- wurtzite beryllium monoxide: PBE bulk modulus B 209 GPa; vs observed: bulk modulus = 224.4 GPa
- orthorhombic lithium indium disulfide, r2SCAN-optimized structure: QSGW calculated band-gap energy 4.49 eV; vs observed: band gap = 3.56 eV (295 K, optical transmittance)
- PrRu4P12 (Im-3): HSE06 ΔE_f -0.83 eV per atom
- beta-caesium sulphate: PBE+D3 (remark: the highest polar mode's) frequency of the q = 0 transverse optical mode 1085 cm^-1
- Pt5Se4 (P21/c): HSE06 mean atomic volume 18.5 Å3/atom; vs observed: volume = 18.35 Å³/atom (diffraction)
- Heusler Ru2HfSn (Fm-3m): r2SCAN+rVV10 ΔE_f -0.71 eV per atom
- LuCoC2 (Amm2): PBE0 ΔE_f -0.19 eV per atom
- KEuPSe4 (P2_1/m): AM05 spin magnetic moment μ_S on the europium atom 6.74 μ_B
- PbCu2O2 (C2/c), r2SCAN-optimized structure: DD-RSH-CAM with spin-orbit coupling calculated band-gap energy 1.82 eV; vs observed: band gap = 1.7 eV (powder, optical measurement)
- KF (potassium fluoride) (Fm-3m), r2SCAN-optimized structure: G₀W₀@PBE calculated band-gap energy 10.37 eV; vs observed: band gap = 11.0 eV (rock-salt, approximate)
- L21 Pd2TiSn: r2SCAN+D3 ΔE_f -0.63 eV per atom
- 3R-copper(I) chromite: PBEsol, Reuss's bound, as under hydrostatic pressure bulk modulus B 132 GPa; vs observed: bulk modulus = 156 GPa (3-layer polytype, powder, synchrotron XRD in diamond anvil cell)
- zircon-type gadolinium orthovanadate: vdW-DF3-opt2 stiffness matrix element C33 297 GPa, stiffness matrix element C44 42.9 GPa, stiffness matrix element C66 13.6 GPa
- KLuW2O8 (potassium lutetium double tungstate) (C2/c): revPBE+D3 a 10.712 Å, unit cell dimension b 10.276 Å, unit cell dimension c 7.552 Å, lattice parameter β 130.91 deg; vs observed: a = 10.576, b = 10.214, c = 7.487 Å (single crystal, single-crystal X-ray diffraction, on the paper's own axes)
- rock salt cobaltous oxide, structure optimized with r2SCAN+U: r2SCAN+U with independent particles and G0W0's gap, where absorption reaches 1 per μm (remark: by direct transitions alone, 0.55 eV above the indirect gap) calculated E_g^opt 2.72 eV
- huanzalaite (magnesium wolframate): LDA stiffness matrix element C33 301 GPa, stiffness matrix element C44 81.4 GPa, stiffness matrix element C66 54.8 GPa
- CsCdAuS2 (Cmme), using the r2SCAN-rVV10 relaxed structure: G₀W₀@r2SCAN calculated E_g (direct) 3.76 eV
- La3Si2 (P4/mbm): r²SCAN mean atomic volume 28.2 Å3/atom
- LiSrAlF6 (lithium strontium hexafluoroaluminate) (P-31c): AM05 a 5.122 Å, unit cell dimension c 10.266 Å; vs observed: a = 5.084, c = 10.21 Å (LiCaAlF6 type)
- Li2ZnGe (F-43m): r²SCAN a 6.100 Å; vs observed: a = 6.114 Å (cubic, single crystal, 173 K, single-crystal X-ray diffraction)
- scheelite-type lead(II) tungstate (I4_1/a): PET-OMATPES (a learned potential that was trained on r2SCAN), at its own relaxed structure and not DFT's mean atomic volume 15.1 Å3/atom; vs observed: volume = 14.81 Å³/atom (290 K, diffraction)
- BaMgF4 (barium magnesium tetrafluoride) (Cmc2_1): HSEsol ε_inf 2.20
- Co3Sn2S2 (R-3m): revPBE longitudinal elastic wave velocity 4.84 km s⁻¹, shear-wave speed 2.75 km s⁻¹, characteristic Debye temperature Θ 359 K
- Heusler LiPd2Ge (Fm-3m): r2SCAN+rVV10 mean atomic volume 13.5 Å3/atom